Crystal  Symmetry  System  Method  Remark  Result  experiment
Ti$_3$Pt$_2$PdGa$_2$Al  Amm2  -  HSE06  -  ΔH$_f$ -0.91 eV per atom  -
FrCsIn$_2$S$_4$  C2  -  DD-RSH-CAM  -  calculated bandgap energy 4.53 eV  -
YAg  Cmcm  -  r2SCAN  -  V/N 24.6 Å³/atom  YAg (Pm-3m): volume 23.52 Å³/atom (diffraction)
Sr$_3$GeO$_4$  Amm2  -  r2SCAN  -  m$_h$* (harmonic average over directions) 0.629 m_0  -
BaSrAg2P2  P-3m1  -1.2% biaxial strain in the (0001) plane  PBEsol+SOC  -  V/N 23.4 Å³/atom  -
Cs$_2$Sn$_2$Br$_5$Cl  Pmc2$_1$  -  PET-OMAD-S+D3(BJ) (machine-learned potential)  -  θ$_D$^el 136.6 K  -
SrCaRu$_2$Ge$_2$  P4mm  -  PET-OMAD-S (machine-learned potential)  -  minimum optical phonon frequency ω$_{min}$ at the Γ point (imaginary modes negative) 108.4 cm⁻¹  -
LiPt$_2$Au$_9$  P$\bar{3}$m1  -  PBEsol  -  ΔH$_f$ -0.11 eV per atom  -
Nb$_3$CrRu$_4$  Im$\bar{3}$m  -  r2SCAN  without LO-TO splitting  highest phonon wavenumber at q = 0 (without LO–TO splitting) 249 cm⁻¹  -
SnZrI$_6$  R$\bar{3}$  -  HSE06  -  calculated minimum direct band gap 1.992 eV  -
AgCdAsS$_4$  I$\bar{4}$  in the AgZnAsS$_4$ lattice  r2SCAN  -  mean nearest-neighbor separation 2.286 angstrom; average Cd-site bond length (4 nearest neighbors) 2.532 angstrom  -
V$_3$GaN  Cmcm  -  LDA  -  density of states N(E) averaged over approximately E$_F$ ± 0.4 eV 0.796 states/eV per atom  -